Compound & Symmetry & System & Method & Remark & Result & experimental value \\
\hline
GeSc2Te4 & I-4m2 & +0.8% biaxial strain in the (001) plane & PBEsol & - & energy difference ΔE with respect to the unstrained lattice 1.608 meV atom⁻¹; mean in-plane stress σ∥ (positive = tensile) 1.125 GPa & - \\
InGaP₂ & P3m1, No. 156 & -2.4% isotropic strain within the (0001) plane & GW (G0W0 from LDA) & - & computed Eg^dir 1.462 eV & unstrained Ga0.5In0.5P (alloy, F-43m): band gap 1.9 eV (298 K, direct, random alloy (disordered Ga/In)) \\
CoPd & P6̄m2, No. 187 & - & r²SCAN & - & net spin moment 1.12 μB per atom & CoPd (Fm-3m): saturation moment per atom 1.16 μB (extrapolated to 0 K and infinite field, magnetic induction) \\
Co₆ZnGeC₂ & P4/mmm, No. 123 & +0.8% isotropic strain within the (001) plane & LDA & - & cell volume per atom 9.9 Å³/atom & - \\
Mg₂ZnO₃ & C2/m, No. 12 & -1% isotropic strain within the (001) plane & rigid-ion Morse (force field) & - & cell volume per atom 9.2 Å³/atom & - \\
Mn₂CO & P6̄m2, No. 187 & - & PBE & - & average Fermi velocity 2.312 10⁵ m/s; largest on-site spin moment 2.949 μB & - \\
HfZrTi₂S₈ & Cmm2, No. 35 & +1% isotropic strain within the (001) plane & GFN1-xTB (tight binding) & - & energy difference ΔE with respect to the unstrained lattice 1.645 meV atom⁻¹; mean in-plane stress σ∥ (positive = tensile) 1.287 GPa & - \\
Cu2Cd3P10 & R3m & +0.5% uniaxial strain along [1-100] & PBE & - & cell volume per atom 20.0 Å³/atom & - \\
HfMnSi₂ & Pmn2₁, No. 31 & - & r²SCAN & - & net spin moment 0.47 μB per atom & - \\
diamond cubic Sn & - & - & PBE & - & mean nearest-neighbour distance 2.873 Å; lattice parameter along the a axis 6.635 Å; mean distance d_avg of the 4 nearest atoms from the Sn site 2.873 Å & a = 6.46 Å (gray tin, diamond, 298 K) \\
PtPdSe₂S₂ & P2₁, No. 4 & uniaxially strained by -1.5% along [100] & rev-vdW-DF2 & - & computed band gap Eg 0.27 eV & - \\
LiNbO₂ & P6₃/mmc, No. 194 & -0.5% isotropic strain within the (112̄0) plane & PBEsol & - & static dielectric constant 14.2 & - \\
Co₂PtAl & Pmmm, No. 47 & +0.8% isotropic strain within the (100) plane & PBEsol & - & longest Co–neighbour distance in the first coordination sphere 2.697 Å; strain along the (100) plane normal -0.502 % & - \\
Cs2SnF6 & P-3m1 & - & PBE & - & bulk modulus K 19 GPa & - \\
MgCd5Se3Te3 & P3m1 & +0.5% uniaxial strain along [0001] & PBEsol & doubtful: the gap is so narrow that the bands may be inverted & mh* (harmonic average over directions) 0.174 m_0 & - \\
fluorite TiO₂ & - & - & GFN1-xTB (tight binding) & - & computed Eg^dir 0.562 eV & TiO2 (anatase, I41/amd): smallest direct gap 3.98 eV (experiment quoted from earlier work) \\
Zn₃Bi₂ & Pn3̄m, No. 224 & at p = 1.5 GPa & PBEsol & - & cell volume per atom 26.1 Å³/atom & - \\
Pb₃HgSe₄ & Pm, No. 6 & - & PET-OMat-S+D3(BJ) (machine-learned potential) & - & cell volume per atom 33.8 Å³/atom & - \\
ε-InSe & - & +3% isotropic strain within the (0001) plane & PBE+D3(BJ) & - & lattice parameter along the a axis 4.146 Å; unit-cell parameter c 16.13 Å; volumetric mass density 5.361 g/cm3; mean nearest-neighbour distance 2.683 Å; shortest center-to-vertex distance in the Se coordination polyhedron 2.683 Å; longest Se–neighbour distance in the first coordination sphere 2.683 Å & unstrained InSe (P-6m2): a = 4.005, c = 16.64 Å (X-ray diffraction); unstrained InSe (phase not stated): density 5.55 g/cm³ \\
CoNiZnSn & P4mm, No. 99 & +2.4% isotropic strain within the (001) plane & PBE & - & computed band gap Eg 0.00 eV & - \\
Sr₂HfTiO₆ & P4/mmm, No. 123 & +4.5% isotropic strain within the (110) plane & PBEsol & doubtful & energy difference ΔE with respect to the unstrained lattice 55.06 meV atom⁻¹ & - \\
K2ClBr & R-3m & +2.25% biaxial strain in the (0001) plane, other dimensions held & PBE & without LO-TO splitting & highest Γ-point phonon frequency 136 cm^-1 & - \\
InAl2N2As & P3m1 & - & r²SCAN & - & volumetric mass density 4.749 g/cm3; mean nearest-neighbour distance 2.066 Å; lattice parameter along the a axis 3.515 Å; unit-cell parameter c 8.880 Å; mean distance d_avg of the 4 nearest atoms from the N site 2.103 Å & - \\
GaAlCO & P3m1, No. 156 & - & PBEsol & - & density of states within about 0.2 eV of the Fermi energy 0.083 states/eV per atom; VRH shear modulus G 58.27 GPa; Young's modulus (Voigt–Reuss–Hill average) 151.7 GPa; elastic stiffness constant C11 286.3 GPa; elastic stiffness constant C12 153.7 GPa; elastic stiffness constant C13 95.83 GPa & - \\